{"formula": "CaLaFeMoO₆", "sg": "Pc", "xc": "derived from the RPA on the spins' coupling (on r2SCAN+U's orbitals)", "lead of the best antiparallel order over parallel spins by the RPA [meV per magnetic atom]": 127}
{"formula": "Mg₂CoIr₅B₂", "sg": "P4/mbm", "xc": "r²SCAN", "net magnetic moment [μB/atom]": 0.00}
{"formula": "SrAu₂Se₂", "sg": "I4₁/amd", "xc": "r2SCAN+rVV10", "shear modulus [GPa]": 9, "Young's modulus [GPa]": 26}
{"formula": "La2Pt2O7", "sg": "Fd-3m", "xc": "derived from the RPA on formation and cohesion (on r2SCAN's orbitals)", "formation energy per O atom by the RPA [eV]": -3.21}
{"formula": "Ti₄MoCo", "sg": "P3m1", "case": "double counting: fixed, bands: pbesol, kelvin: 600", "xc": "PBEsol+DMFT at 600 K with a fixed double counting, paramagnetic", "paramagnet's gap by DMFT [eV]": 0.0, "mass enhancement by DMFT": 1.29, "electronic heat capacity coefficient γ by DMFT, per formula unit [mJ/(mol K²)]": 29.3, "paramagnet's largest lasting local moment along one axis by DMFT [μB]": 0.51, "largest instantaneous local moment along one axis by DMFT [μB]": 1.75}
{"formula": "MnNi₃Ge₂", "sg": "P2₁/m", "xc": "r²SCAN", "density [g/cm³]": 8.29, "energy above competing phases [meV/atom]": 28, "cohesive energy [eV/atom]": 4.43, "states at Fermi level [per eV per atom]": 0.51}
{"formula": "rock salt BaS", "sg": "Fm3̄m", "xc": "diffusion Monte Carlo on cohesion (with LDA's fixed nodes, against r2SCAN+rVV10)", "correction by diffusion Monte Carlo to the cohesive energy [eV per atom]": -0.28}
{"formula": "Hf₁₅SiO₃₂", "sg": "P4̄m2", "xc": "r2SCAN+rVV10", "density [g/cm³]": 10.25, "energy above competing phases [meV/atom]": 59, "cohesive energy [eV/atom]": 7.85}
{"formula": "BaAu2Cd5", "sg": "Immm", "case": "(121) surface", "xc": "r²SCAN", "surface energy [J/m2]": 0.64}
{"formula": "HfMoSi", "sg": "Pnma", "case": "(210) surface plane", "xc": "r²SCAN", "work function [eV]": 4.42}
{"formula": "SiP", "sg": "C2/m", "expt.": "SiP (Cmc21): formation enthalpy = -61.9 kJ/mol (298 K)", "xc": "r2SCAN+rVV10", "formation energy [eV/atom]": -0.17}
{"formula": "YNi₄As₂", "sg": "P4₂/mnm", "case": "(110) surface plane, no spin", "xc": "r²SCAN", "surface energy [J/m2]": 1.52}
{"formula": "orthorhombic ErNiO₃", "expt.": "ErNiO3 (P21/c): volume = 10.52 Å³/atom (diffraction)", "xc": "r²SCAN", "volume [Å³/atom]": 10.3}
{"formula": "Cu2CoO4", "sg": "Fd-3m", "xc": "HSEsol", "largest atomic moment [μB]": 2.32, "magnetisation [T]": 0.17, "lead of parallel spins over the best other order [meV per magnetic atom]": -88}
{"formula": "La₃YO₆", "sg": "Ia3̄", "xc": "r²SCAN", "bulk modulus [GPa]": 123}
{"formula": "La₂NiCu₃", "sg": "Pmm2", "xc": "the RPA on the bulk modulus (on r2SCAN's orbitals)", "bulk modulus by the RPA [GPa]": 75}
{"formula": "RhZn₇", "sg": "Fm3̄m", "case": "(331) surface plane", "xc": "r²SCAN", "surface energy [J/m2]": 1.10}
{"formula": "In₈BiAs₇", "sg": "F4̄3m", "xc": "r2SCAN+rVV10", "bulk modulus [GPa]": 56}
{"formula": "Ba₂MnS₃", "sg": "Pnma", "xc": "r2SCAN+DMFT at 600 K with a fixed double counting", "magnetic ions' share of the states at the poorer edge of the gap by DMFT, taken as 0 if there is no gap or a wide band sets it [%]": 27}
{"formula": "Y5Ru2O12", "sg": "C2/m", "xc": "r²SCAN", "bulk modulus [GPa]": 167}
{"formula": "SnS₂", "sg": "R3̄m", "xc": "r2SCAN+rVV10", "volume [Å³/atom]": 23.1}
{"formula": "ordered MoTe₀.₅S₁.₅", "sg": "P3m1", "xc": "r2SCAN+rVV10", "density [g/cm³]": 5.84, "energy above competing phases [meV/atom]": 55, "cohesive energy [eV/atom]": 4.72}
{"formula": "ilmenite-type MnSnO₃", "xc": "r2SCAN+U", "density [g/cm³]": 6.08, "energy above competing phases [meV/atom]": 1}
{"formula": "InAlO3", "sg": "P63/mmc", "xc": "G0W0 with the Bethe-Salpeter equation (from r2SCAN)", "remark": "estimated for the indirect exciton, with the direct one at 4.95 eV", "calculated optical gap by G0W0 and the Bethe-Salpeter equation [eV]": 4.52}
{"formula": "NbMn₂NiP₂", "sg": "Pmc2₁", "xc": "PBEsol+DMFT at 600 K with a fixed double counting", "magnetic ions' share of the states at the poorer edge of the gap by DMFT, taken as 0 if there is no gap or a wide band sets it [%]": 0.00}
{"formula": "K₂NaH₂IO₆·4H₂O", "sg": "P1̄", "case": "(010) surface plane", "xc": "r²SCAN", "surface energy [J/m2]": 0.32}
{"formula": "Cu₃MgFe₂O₈", "sg": "R3̄m", "case": "(112̄0) surface plane", "xc": "r²SCAN", "work function [eV]": 5.42}
{"formula": "HoFeAl₅", "sg": "P4/mmm", "case": "(112) surface plane", "xc": "r²SCAN", "surface energy [J/m2]": 1.64}
{"formula": "MnFe₄Ga", "sg": "P1̄", "case": "(103̄) surface plane", "xc": "r²SCAN", "surface energy [J/m2]": 2.01}
{"formula": "AgZnGaTe₃", "sg": "Cm", "xc": "r²SCAN", "density [g/cm³]": 5.77, "energy above competing phases [meV/atom]": 17, "cohesive energy [eV/atom]": 2.73}
{"formula": "FeCo4Ni7", "sg": "P-1", "case": "(001) surface", "xc": "r²SCAN", "surface energy [J/m2]": 2.22}
{"formula": "W₂B", "sg": "I4/m", "expt.": "W2B (tetragonal C16 CuAl2-type, I4/mcm): formation enthalpy = -65.3 kJ/mol (298 K)", "xc": "r²SCAN", "formation energy [eV/atom]": -0.27}